When BiO2 (bismuth dioxide) (space group P2/c) is calculated with HSE06, the calculated band gap is 1.2 eV. As measured, BiO2 (C2/c) has a band gap of 2.0 eV (powder).

We ran r2SCAN on KIr3O6 (space group P63/m) and found that its volume is 16 Å³ per atom.

We ran a learned potential, on slabs that it relaxed and DFT didn't on BaSrMg2Ta2N6 (space group P2/c) and found that its mean surface energy of the equilibrium shape, from slabs that a learned potential relaxed and DFT didn't is 1.43 J/m², its share of the equilibrium shape on its main form of face, from slabs that a learned potential relaxed and DFT didn't is 20 %, its flatness of the equilibrium shape, from slabs that a learned potential relaxed and DFT didn't is 1.3, its elongation of the equilibrium shape, from slabs that a learned potential relaxed and DFT didn't is 1.01 and its sphericity of the equilibrium shape, from slabs that a learned potential relaxed and DFT didn't is 0.94.

We ran r2SCAN on SiBCP (space group P3m1) and found that its net moment is 0.0 μB per atom.